Computed values

formula	space group	case	theory	remark	result	experimental value
BaBr2H	P2/m	Sr-for-Ba substitution (Sr(Ba)) (10-fold site), 1/8 substitution	B3PW91	-	calculated widest gap near the Fermi level 6.165 eV; calculated gap between filled and empty levels 6.165 eV	-
pyrite-type magnesium peroxide	-	-	HISS	-	calculated widest gap near the Fermi level 7.597 eV; calculated gap between filled and empty levels 7.597 eV	MgO2 (Pa-3): optical gap = 4.41 eV (nanostructure, UV-Vis absorption)
AgCl6CsSn	P312	neutral interstitial Cu atom (Cu(i)), supercell of 27 atoms	HSE06	-	calculated widest gap near the Fermi level 1.466 eV; calculated gap between filled and empty levels 1.258 eV; net spin moment of the cell 1 μB; largest spin moment on one atom 0.273 μB	-
ordered InTe0.5Se0.5	-	neutral Te on the Se site (Te(Se)) in a sheet, supercell of 36 atoms	HSE06	-	calculated widest gap near the Fermi level 2.022 eV; calculated gap between filled and empty levels 2.022 eV	-
ordered In0.25Al0.75P0.625As0.375	P3m1	neutral P vacancy (V(P)) (site 3 of 5), supercell of 48 atoms	HSE06	doubtful	calculated widest gap near the Fermi level 0.311 eV; net spin moment of the cell 1 μB	-
calcium metagermanate perovskite	Pnma	Sc-for-Ca substitution (Sc(Ca)), 1/8 substitution	HSE06	-	calculated widest gap near the Fermi level 3.729 eV; calculated gap between filled and empty levels 0.000 eV	-
gittinsite (CaO7Si2Zr)	-	Sb-for-Si substitution (Sb(Si)), 1/6 substitution	PBEsol	doubtful	calculated widest gap near the Fermi level 2.004 eV	-
GaHRbSb	P3m1	-	MS0	-	calculated widest gap near the Fermi level 0.843 eV; calculated gap between filled and empty levels 0.843 eV	-
Ge2I6Mg	P-1	-	LDA	-	calculated widest gap near the Fermi level 2.128 eV; calculated gap between filled and empty levels 2.128 eV	-
Ga3In2N6Sc	P3m1	-	HSE06	-	calculated widest gap near the Fermi level 1.679 eV; calculated gap between filled and empty levels 1.679 eV	-
GaIn5P5Sb	Pmm2	Si-for-P substitution (Si(P)) (site 3 of 5), 1/20 substitution	DD-PBE0	doubtful	calculated widest gap near the Fermi level 0.249 eV; net spin moment of the cell 1 μB	-
ordered Cd0.2Hg0.6Zn0.2S	Cm	neutral S vacancy (V(S)) (site 2 of 5), supercell of 30 atoms	HISS+SOC	-	calculated widest gap near the Fermi level 1.650 eV; calculated gap between filled and empty levels 1.650 eV	-
Si2Sn	P2/m	Al-for-Si substitution (Al(Si)) (site 2 of 4), 1/16 substitution	HSE06	-	calculated widest gap near the Fermi level 0.401 eV; calculated gap between filled and empty levels 0.000 eV	-
gallium(II) sulfide	R-3m	-	r2SCAN+D3(BJ)	-	calculated widest gap near the Fermi level 1.987 eV; calculated gap between filled and empty levels 1.987 eV	GaS (3-layer polytype, R-3m): band gap = 2.55 eV (film, room-temperature photoluminescence)
O4Sn2Ti	P42/mbc	Te-for-Sn substitution (Te(Sn)), 1/8 substitution	HSE06	-	calculated widest gap near the Fermi level 0.835 eV; calculated gap between filled and empty levels 0.835 eV	O4Sn2Ti (P42/mbc): optical gap = 1.5 eV (roughly, the onset of the photovoltage, at an unstated temperature, by surface photovoltage spectroscopy, on a powder)
ordered Mg0.5Cd0.5Se	P-4m2	Bi-for-Se substitution (Bi(Se)), 1/16 substitution	DD-RSH-CAM	doubtful	calculated widest gap near the Fermi level 1.398 eV	-
CdMgS3Zn	C2	-	r2SCAN-L	-	calculated widest gap near the Fermi level 2.254 eV; calculated gap between filled and empty levels 2.254 eV	-
AsGa7P6	R3m	-	PBEsol+D3(BJ)	-	calculated widest gap near the Fermi level 1.268 eV; calculated gap between filled and empty levels 1.268 eV	-
CdHRb2Sb	P21/m	In-for-Cd substitution (In(Cd)), 1/6 substitution	r2SCAN0	-	calculated widest gap near the Fermi level 1.755 eV; calculated gap between filled and empty levels 1.755 eV; net spin moment of the cell 1 μB; largest spin moment on one atom 0.060 μB	-
Cu3FrS2	P-3m1	neutral interstitial Li atom (Li(i)), supercell of 36 atoms	HSE06	-	calculated widest gap near the Fermi level 2.521 eV; calculated gap between filled and empty levels 0.000 eV; net spin moment of the cell 0.999 μB; largest spin moment on one atom 0.011 μB	-
MnO2Rb	P-1	neutral Rb vacancy (V(Rb)) (7-fold site), supercell of 24 atoms	DD-r2SCANH	not the ground state	calculated widest gap near the Fermi level 3.412 eV; calculated gap between filled and empty levels 3.412 eV; net spin moment of the cell 23 μB; largest spin moment on one atom 3.490 μB	-
GaIn5N6	R3	-	HSE06	-	calculated widest gap near the Fermi level 0.991 eV; calculated gap between filled and empty levels 0.991 eV	-
Ge9Si2Sn	Cm	As-for-Ge substitution (As(Ge)) (site 4 of 9), 1/27 substitution	HSE06	-	calculated widest gap near the Fermi level 0.501 eV; calculated gap between filled and empty levels 0.000 eV	-
Pb3Zr2TiO9	P3m1	neutral O vacancy (next to 1 Ti), 30-atom cell	HSE06	-	calculated widest gap near the Fermi level 1.850 eV; calculated gap between filled and empty levels 1.341 eV	-
YCuW2O8	P2/c	Mn substituting for Cu, 1 in 4	r2SCAN	-	calculated widest gap near the Fermi level 0.981 eV; calculated gap between filled and empty levels 0.000 eV	-
Cl3Li6N	P-3m1	-	HSE06	-	calculated widest gap near the Fermi level 3.252 eV; calculated gap between filled and empty levels 3.252 eV	-
Po2Rb2Zn	Ibam	neutral Po vacancy (V(Po)), supercell of 30 atoms	r2SCAN+rVV10	-	calculated widest gap near the Fermi level 1.403 eV; calculated gap between filled and empty levels 1.403 eV	-
ordered Cd0.125Zn0.875Se0.125Te0.875	Pm	neutral Te vacancy (V(Te)) (site 3 of 7), supercell of 32 atoms	HSE06	-	calculated widest gap near the Fermi level 1.864 eV; calculated gap between filled and empty levels 1.864 eV	-
AlBGa2N4	P-42m	neutral N vacancy (V(N)), supercell of 32 atoms	vdW-DF-cx	-	calculated widest gap near the Fermi level 2.486 eV; calculated gap between filled and empty levels 0.203 eV	-
CsTe	Pbam	Ba-for-Cs substitution (Ba(Cs)), 25% Ba doping	TASK	doubtful	calculated widest gap near the Fermi level 0.849 eV	-
BeCd4Te5	I-4	Au substituting for Cd, 1 in 12	HSE06	-	calculated widest gap near the Fermi level 1.647 eV; calculated gap between filled and empty levels 0.000 eV	-
CuHfNS	R-3m	I-for-S substitution (I(S)), 1/8 substitution	HSE06	-	calculated widest gap near the Fermi level 1.301 eV; calculated gap between filled and empty levels 0.000 eV	-